DFT results

- Ru3Ag2Co2 in No. 12: MACE-MPA-0 (machine-learned potential) (remark: without LO-TO splitting) highest Γ-point phonon frequency 210 cm⁻¹
- Cs2LiNF6 in No. 225: DFT (PBEsol) (remark: without LO-TO splitting) highest Γ-point phonon frequency 453 cm⁻¹
- Cs4CdZnSi2 in C2/m: MACE-MPA-0 (machine-learned potential) (remark: without LO-TO splitting) highest Γ-point phonon frequency 301 cm⁻¹
- 2H-CdI2: rev-vdW-DF2 (remark: without LO-TO splitting) highest Γ-point phonon frequency 131 cm⁻¹
- InGa2Y3N6 in No. 38: PET-OMat-S (machine-learned potential) (remark: without LO-TO splitting) highest Γ-point phonon frequency 660 cm⁻¹
- Ca2HgO3 in Immm: MACE-MPA-0 (machine-learned potential) (remark: without LO-TO splitting) highest Γ-point phonon frequency 358 cm⁻¹
- MgHgGe2P4 in No. 82: PET-OMAD-S (machine-learned potential) (remark: without LO-TO splitting) highest Γ-point phonon frequency 377 cm⁻¹
- Cd4SnSiO8 in No. 10: DFT (PBEsol) (remark: without LO-TO splitting) highest Γ-point phonon frequency 762 cm⁻¹
- Ir3Co4 in No. 160: PET-OMat-S (machine-learned potential) (remark: without LO-TO splitting) highest Γ-point phonon frequency 261 cm⁻¹
- AgInSn in No. 216: vdW-DF3-opt1 (remark: without LO-TO splitting) highest Γ-point phonon frequency 139 cm⁻¹
- Au3Ni5 in No. 119: DFT (PBEsol) (remark: without LO-TO splitting) highest Γ-point phonon frequency 246 cm⁻¹
- In2PAs in P-4m2: PET-OMAD-S+D3(BJ) (machine-learned potential) (remark: without LO-TO splitting) highest Γ-point phonon frequency 311 cm⁻¹
- NbCo4Al in No. 216: hybrid DFT (HSE06) (remark: without LO-TO splitting) highest Γ-point phonon frequency 398 cm⁻¹
- Pb2CdS2Se in No. 44: MACE-MPA-0 (machine-learned potential) (remark: without LO-TO splitting) highest Γ-point phonon frequency 211 cm⁻¹
- Ta3W2Mo3 in No. 47: MACE-MPA-0 (machine-learned potential) (remark: without LO-TO splitting) highest Γ-point phonon frequency 221 cm⁻¹
- Li2CaMgCl6 in R3: DFT (PBEsol) (remark: without LO-TO splitting) highest Γ-point phonon frequency 316 cm⁻¹
- ZrTi6Sn4 in R-3m: PET-MAD-S 1.6 (machine-learned potential) (remark: without LO-TO splitting) highest Γ-point phonon frequency 274 cm⁻¹
- TiPt2S3Se3 in P3m1: rVV10 (remark: without LO-TO splitting) highest Γ-point phonon frequency 313 cm⁻¹
- CaCePd2As2 in No. 164: PET-OMat-S (machine-learned potential) (remark: without LO-TO splitting) highest Γ-point phonon frequency 208 cm⁻¹
- MnSTe in No. 216: hybrid DFT (HSE06) (remark: without LO-TO splitting) highest Γ-point phonon frequency 503 cm⁻¹
- Rb5RhTeO2 in No. 123: DFT (PBEsol) (remark: without LO-TO splitting) highest Γ-point phonon frequency 680 cm⁻¹
- Fe5CoNi in No. 8: MEAM (force field) (remark: without LO-TO splitting) highest Γ-point phonon frequency 292 cm⁻¹
- C4H10F4SiS2 in No. 14: rVV10 (remark: without LO-TO splitting) highest Γ-point phonon frequency 3102 cm⁻¹
- CBrN in No. 129, at 1 GPa: PET-OMAD-S+D3(BJ) (machine-learned potential) (remark: without LO-TO splitting) highest Γ-point phonon frequency 2209 cm⁻¹ [experiment: CBrN (Pmmn) at ambient pressure: highest zone-centre phonon 2190 cm⁻¹ (polycrystal, 78 K, Raman)]